How well do first-principles methods describe Ca2FeMoO6 (P21/c)?

Net moment
- calculated, PBE+U: 0 μB/atom
- calculated, r²SCAN+U: 0 μB/atom
- calculated, PBE: 0.4 μB/atom
- calculated, r2SCAN: 0.4 μB/atom
- calculated, HSE06: 0.4 μB/atom
- calculated, PBEsol: 0.4 μB/atom
- experiment: 0.37 μB (saturation moment per atom, monoclinic double perovskite, ceramic, SQUID magnetometry)
- experiment: 0.36 μB (saturation moment per atom, B-site ordered monoclinic double perovskite, ceramic, 5 K, SQUID magnetometry)

Volume
- calculated, PET-MAD-S 1.6 (machine-learned potential): 10.84 Å³/atom
- calculated, r2SCAN: 11.44 Å³/atom
- calculated, PBE: 11.73 Å³/atom
- calculated, PBE+U: 12.07 Å³/atom
- calculated, PET-OMat-S (machine-learned potential): 12.07 Å³/atom
- calculated, HSE06: 11.43 Å³/atom
- calculated, r²SCAN+U: 11.68 Å³/atom
- calculated, PBEsol: 11.28 Å³/atom
- experiment: 11.52 Å³/atom (diffraction)